Computed values

zinc-blende AlAs, -0.5% uniaxial strain along [111] by GFN1-xTB (tight binding) => volume 21.7 Å³/atom; vs observed: unstrained AlAs (F-43m): volume = 22.67 Å³/atom (diffraction)
α-Ga, -0.5% uniaxial strain along [100] by PBE => density of states within about 0.2 eV of the Fermi level 0.211 states/eV per atom, mean Fermi velocity 7.951 10⁵ m/s, energy relative to the unstrained cell 0.101 meV/atom, uniaxial stress, positive in tension -0.257 GPa
Zn2MgTe3 (I-4m2, no. 119) by PET-OMat-S (machine-learned potential) => energy of formation -0.60 eV/atom
wurtzite GeC (P63mc) by GW (G0W0 from PBEsol) => theoretical smallest direct gap 3.849 eV